Computed values

crystal  symmetry  system  theory  remark  result  observed
Hf3Zr2Se6Te4  P3m1  -  vdW-DF  -  calculated energy gap 0.00 eV  -
Bi2ScAlO6  P4/mmm  at 8 GPa  PET-OMat-S (machine-learned potential)  -  volume per atom 11.7 Å3/atom  -
Mo3S5Te  -  sheet  PBE  -  hole conductivity effective mass (directional harmonic mean) 0.677 m₀  -
AlGaP2  P-4m2  -  PBEsol  -  lowest q = 0 optical phonon frequency ν_opt (minus sign if imaginary) 116.2 1/cm  -
TiSi2C3  P3m1  -2.25% biaxial strain in the (0001) plane  HSE06  -  calculated energy gap 1.66 eV  -
Co3PdGeSi3  R3  -  PBEsol  -  DOS within ~0.2 eV of EF 0.442 states/eV per atom  -
VNbCN  R3m  on the lattice of TaNbCN  PBEsol  -  ab-plane ρ × λ 8.335 10⁻¹⁶ Ω m²; product of resistivity and electron mean free path along the c direction 18.82 10⁻¹⁶ Ω m²  -
KLiTa2O6  R3  -  PBEsol  doubtful  hole conductivity effective mass (directional harmonic mean) 1.907 m₀  -
CaPbZrTiO6  Pm  +3% biaxial strain in the (010) plane  PBEsol  -  volume per atom 13.8 Å3/atom  -
ThSbTe  P4/nmm  +2% biaxial strain in the (100) plane  r²SCAN  doubtful  DOS within ~0.2 eV of EF 0.455 states/eV per atom  -
Ge2BiSbTe5  Cm  -0.75% biaxial strain in the (001) plane  HSE06  -  calculated energy gap 0.28 eV  -
GeSSe  P21/m  -  LDA  -  DOS within ~0.4 eV of EF 0.205 states/eV per atom  -
2H-tungsten(IV) selenide  P63/mmc  -  GFN1-xTB (tight binding)  without LO-TO splitting  highest Γ-point phonon frequency 311 1/cm  highest zone-centre phonon = 310 cm⁻¹ (resonant Raman scattering)
HfTi3Si4  Pm  -  r²SCAN  -  DOS within ~0.2 eV of EF 0.256 states/eV per atom  -
Li2InFeO4  I-4m2  +2.4% shear strain between [100] and [001]  SevenNet-0 (machine-learned potential)  -  E_strained − E_unstrained 1.221 meV atom⁻¹; stress in shear 1.571 GPa  -
GaIn  R-3m  -  PBEsol  -  ΔHf 0.04 eV per atom  -
Li2BiNbO6  R3  -0.5% biaxial strain in the (0001) plane  PBEsol  doubtful  hole conductivity effective mass (directional harmonic mean) 2.429 m₀  -
monoclinic hafnium(IV) oxide  -  -  RPBE  doubtful: it includes the strain energy of another functional's geometry  relative energy (fluorite-type polymorph taken as zero) -93.48 meV atom⁻¹  -
PbZrN2  P3m1  at 1.5 GPa  PBE+D3(BJ)  -  unit cell dimension a 3.503 Å; c lattice constant 7.105 Å; ρ 7.178 g/cm^3; average nearest-neighbor distance 2.125 Å; minimum first-shell coordination distance d_min of Zr 2.038 Å; first-shell Zr bond distance (max.) 2.083 Å  -
Na2Ba6TaBiO12  R-3  -  LDA  -  me* 0.83 m₀  -
RuNiGe2  P4/mmm  +1.5% biaxial strain in the (001) plane  SevenNet-0 (machine-learned potential)  without LO-TO splitting  highest Γ-point phonon frequency 194 1/cm  -
GeSb2Te4 (GST-124)  -  2D slab  MACE-MPA-0 (machine-learned potential)  -  ΔHf -0.13 eV per atom  -
Li4Cd2HfGeS8  Pm  at 0.5 GPa  PBEsol  -  volume per atom 21.4 Å3/atom  -
NbW2  Fmmm  -  PBEsol  -  DOS within ~0.2 eV of EF 0.447 states/eV per atom; average vF 8.061 10⁵ m/s; free-carrier plasma energy averaged over all directions 7.365 eV; orientation-averaged ρλ product 8.277 10⁻¹⁶ Ω m²  -